DFT results

NRuV$_2$ [#194]
functional: DFT-r2SCAN
ΔE$_f$: -0.8 eV/atom

antiperovskite OSnSr$_3$ [#221], (211) slab
functional: r2SCAN+rVV10
vacuum work function: 2.2 eV

ordered Hf$_{0.5}$Ti$_{1.5}$N [#38], H interstitial
functional: DFT-r2SCAN
interstitial hydrogen binding energy: 0.48 eV
volume change on inserting one H atom: 0.4 Å³
change in total magnetic moment of the cell on adding one H atom: 0.00 μ_B

Ge$_3$NaSbTe$_5$ [#160]
functional: DFT-HSE06
theoretical VBM–CBM gap: 1.1 eV

Gd3GaO6 [Cmc21]
functional: r2SCAN+U, at the ground state's structure
estimated energy of the trivalent cerium 5d state below the bottom of the conduction band: -0.03 eV

Au$_7$V [#225]
functional: r2SCAN+rVV10
ΔE$_f$: 0.0 eV/atom

Bi$_3$GaO$_6$ [#36], (110) slab
functional: DFT-r2SCAN
ΔE$_{ads}$(H$_2$O) with the XC functional of this run: -0.62 eV

CsCu$_3$S$_2$ [#164]
functional: DFT-r2SCAN
shear modulus of elasticity: 9 GPa
modulus of elasticity: 24 GPa

AlCuS$_4$Sn [#91]
functional: r2SCAN+rVV10
ΔE$_f$: -0.8 eV/atom

Pb$_3$Pd$_2$Tl [#42], (113) slab
functional: DFT-r2SCAN
γ$_{surf}$: 0.5 J/m²

AgBaTbTe$_3$ [#63]
functional: DFT-HSE06
remark: 4f levels left out
theoretical VBM–CBM gap: 1.4 eV

Mg3Mn5O4(BO3)4 [P1]
functional: r2SCAN+U
remark: the magnetic order is undecided
maximum atomic magnetic moment μ$_{max}$: 4.08 μ_B
magnetisation μ$_{0M}$: 0.21 T
lowest energy among non-FM spin configurations, referenced to FM: -23 meV per magnetic atom

monoclinic LiMnO$_2$
functional: r2SCAN+U
V/N: 9 A^3/atom
measured: LiMnO2 (Pmmn): volume 9.26 Å³/atom (diffraction)

AlCOSc [#186]
functional: the study of doping limits (r2SCAN+rVV10, against HSE06's band edges)
n-type dopability limit below the conduction-band minimum (CBM): -0.58 eV
p-type doping limit above the VBM: 0.34 eV
lesser of the p-type doping limit above E$_V$ and the n-type doping limit below E$_C$: -0.58 eV

BeGa$_2$O$_7$Sm$_2$ [#113], (211) slab
functional: DFT-r2SCAN
γ$_{surf}$: 1.3 J/m²

Ag$_6$Pd [#166], (11$\bar{2}$0) slab
functional: DFT-PBEsol
vacuum work function: 4.6 eV